DFT (PBEsol) gives BiGaO3 (P21/c) a calculated min. direct gap of 3.191 eV.

Experiment gives bulk BiSbSe2Te (tetradymite solid solution, R-3m) a band gap of 0.3 eV (77 K, scanning tunneling spectroscopy). HSE06+D3 predicts that a 2D sheet of monoclinic BiSbSe2Te (P21/m, #11) (2-layer stack) has a calculated min. direct gap of 1.168 eV.